Calculated properties

Hf2NbSe3Te3 (space group No. 156), (0001)-plane biaxial strain: -2%
functional: HSE06
mean density of states in a window of roughly ±0.2 eV centred on E_F: 0.311 states/eV per atom

hcp ruthenium
functional: r2SCAN
unit-cell parameter a: 2.707 Å
unit-cell parameter c: 4.270 Å
mass per unit volume: 12.39 g/cm³
mean nearest-neighbour distance: 2.646 Å
shortest Ru nearest-neighbour distance: 2.646 Å
maximum distance from Ru to its first-shell neighbors: 2.707 Å
observed: a = 2.704, c = 4.278 Å (powder, X-ray diffraction), density 12.2 g/cm³ (hexagonal close packed)

Mn6RuPd (space group No. 200)
functional: PBEsol+DMFT
remark: not the ground state
max. long-lived d moment (PM state): 3.548 μ_B
largest unscreened (instantaneous) d-shell local moment: 3.707 μ_B

C10H10O4S2 (space group No. 2)
functional: MVS
average electron effective mass: 1.76 m_0

TiMnFePt (space group No. 47), uniaxial strain ∥ [001]: +1.2%
functional: CHGNet 0.3.0 (machine-learned potential)
atomic volume: 13.8 Å³ per atom

NaLi2MoO4 (space group I-42m)
functional: LDA
total magnetic moment per atom: 0.12 μB/atom

Mg6SnAl (space group No. 123), (100)-plane biaxial strain: +1%
functional: vdW-DF2
mean density of states in a window of roughly ±0.2 eV centred on E_F: 0.441 states/eV per atom
strain energy: 1.006 meV atom⁻¹
average of the two in-plane principal stresses (tension taken as positive): 0.668 GPa

Cd3NbAu4 (space group No. 123)
functional: HSE06
formation energy per atom: -0.18 eV/atom